orthorhombic YTiO3 / revPBE / calculated energy band gap 0.00 eV; vs experiment: band gap = 1.0 eV (Mott gap, approximate)
strontianite (SrCO3) (Pnma) / HSE06+D3 / ΔH_f -2.44 eV/atom; vs experiment: formation enthalpy = -1220.1 kJ/mol (298 K)
CoSn-type RhPb / r²SCAN+rVV10 / lattice parameter along the a axis 5.680 angstrom / unit cell dimension c 4.436 angstrom; vs experiment: a = 5.678, c = 4.428 Å (CoSn type, X-ray diffraction)
orthorhombic Ru2Si3 / r²SCAN+D3 / ΔH_f -0.66 eV/atom
ZnGa2O4 spinel / r²SCANh / orientation-averaged shear modulus G 90.4 GPa / isotropic modulus of elasticity E 236 GPa / isotropic Poisson's ratio 0.307 / single-crystal elastic constant C11 281 GPa / single-crystal elastic constant C12 166 GPa / single-crystal elastic constant C13 166 GPa; vs experiment: Young's modulus = 227 GPa (polycrystal)
LaCoGe3 (I4mm) / r²SCAN+D3 / ΔH_f -0.60 eV/atom
alunite (KAl3(SO4)2(OH)6) / vdW-DF-cx / volume per atom 9.4 Å³ per atom; vs experiment: volume = 9.42 Å³/atom (diffraction)
ZrAu2 intermetallic (I4/mmm) / PBE0 / ΔH_f -0.62 eV/atom
CsSc(SeO3)2 (Pnma), on the r2SCAN structure / PBE0 / calculated direct band gap 6.65 eV; vs experiment: optical gap = 5.2 eV (298 K, UV-vis diffuse reflectance)
zinc-blende AlAs / revTPSS / ΔH_f -0.47 eV/atom; vs experiment: formation enthalpy = -27.8 kcal/mol (298 K)
CuInTe2 (copper indium telluride) (I-42d) / MS2 / longitudinal sound speed 3.61 km/s / transverse sound velocity v_t 1.87 km/s / T_D 200 K; vs experiment: longitudinal speed of sound = 3.516 km/s (polycrystal, 295 K, ultrasonic pulse-echo), transverse speed of sound = 1.853 km/s (polycrystal, 295 K, ultrasonic pulse-echo), Debye temperature = 195 K (chalcopyrite, calorimetric, 0 K value, low-temperature specific heat)
geikielite (MgTiO3), on the r2SCAN structure / r²SCAN with its own U and V / calculated energy band gap 5.38 eV; vs experiment: band gap = 3.7 eV (298 K)
rock-salt BaSe / RPBE / lattice parameter along the a axis 6.748 angstrom; vs experiment: a = 6.6 Å (cubic, 298 K)
corundum-type Mg4Ta2O9 (P-3c1) / DFT (PBEsol) (remark: the highest polar mode's) / zone-center transverse-optic mode frequency ω_TO 750 cm^-1
hexagonal NiS / DFT (LDA) / incompressibility 175 GPa; vs experiment: bulk modulus = 156 GPa (NiAs type, diamond-anvil powder XRD)
Li2BeF4 (R-3) / r²SCANh / volume per atom 10.6 Å³ per atom; vs experiment: volume = 10.82 Å³/atom (diffraction)
D019 Mg3Cd / optB88-vdW / volume per atom 21.6 Å³ per atom
Be (P6_3/mmc) / HSE06+D3 (remark: without LO-TO splitting) / highest-frequency Γ mode without LO–TO splitting 770 cm^-1
hcp Tm (P63/mmc) / BLYP / volume per atom 31.1 Å³ per atom; vs experiment: volume = 30.27 Å³/atom (diffraction)
α-Sn / rev-vdW-DF2 / orientation-averaged shear modulus G 20.2 GPa / isotropic modulus of elasticity E 51.3 GPa / isotropic Poisson's ratio 0.272 / single-crystal elastic constant C11 56.3 GPa / single-crystal elastic constant C12 28.1 GPa / single-crystal elastic constant C13 28.1 GPa; vs experiment: C11 = 69 GPa (semiconducting form), C12 = 29.3 GPa (gray tin, 300 K); Sn (I41/amd): shear modulus = 19 GPa (single crystal); Sn (beta (white tin), I41/amd): Poisson's ratio = 0.33; Sn (β, I41/amd): Young's modulus = 50 GPa
YFe3 intermetallic (R-3m) / HSE06+D3 / volume per atom 16.1 Å³ per atom
wolframite-type MnMoO4, on the r2SCAN+rVV10 structure / hybrid DFT (HSE06) (remark: on the structure from r²SCAN+rVV10, of the electrons alone, at long wavelengths) / real part of the refractive index 2.54 / optical anisotropy Δn 0.291; vs experiment: MnMoO4 (C2/m): refractive index = 2.11 (mean index, strongly birefringent)
YTe3 (yttrium telluride) (Cmcm) / DFT (PBE) / volume per atom 32.0 Å³ per atom
β-LiGaO2 / HSE06+D3 / orientation-averaged shear modulus G 51.8 GPa / isotropic modulus of elasticity E 133 GPa / isotropic Poisson's ratio 0.283 / single-crystal elastic constant C11 191 GPa / single-crystal elastic constant C12 79.9 GPa / single-crystal elastic constant C13 63.0 GPa
IrGe (iridium germanide) (Pnma), on the r2SCAN structure / RPA / cohesive energy 5.87 eV/atom
rock-salt NiO / PBE0 (remark: in its own antiferromagnetic order) / magnetization M 0.00 Bohr magnetons per atom
bismuthinite (Bi2S3) (Pnma) / r²SCAN+D4 (remark: without LO-TO splitting) / highest-frequency Γ mode without LO–TO splitting 306 cm^-1
ilmenite NiTiO3 (R-3) / DFT (PBEsol) / ω_max(Γ) with LO-TO splitting 677 cm^-1
filled skutterudite CeFe4P12, on the r2SCAN structure / DD-RSH-CAM with spin-orbit coupling / calculated energy band gap 0.93 eV; vs experiment: optical gap = 0.23 eV (filled skutterudite, optical)
CsSbS2 (P2_1/c) / hybrid DFT (HSE06) / lattice parameter along the a axis 7.946 angstrom / b 9.987 angstrom / unit cell dimension c 7.070 angstrom / lattice parameter β 101.04 °; vs experiment: a = 7.715, c = 7.059 Å (structure determination, on the paper's own axes)
YAB (YAl3(BO3)4) / revPBE+D3 / longitudinal sound speed 9.14 km/s / transverse sound velocity v_t 4.83 km/s / T_D 759 K; vs experiment: Debye temperature = 820 K (calorimetric, approximate, from specific heat at 1.5-25 K)
Bi3O4Cl (C2/c), on the r2SCAN structure / G0W0@r²SCAN, plus r²SCAN's shift by spin-orbit coupling / calculated energy band gap 3.75 eV; vs experiment: optical gap = 2.79 eV (powder, indirect)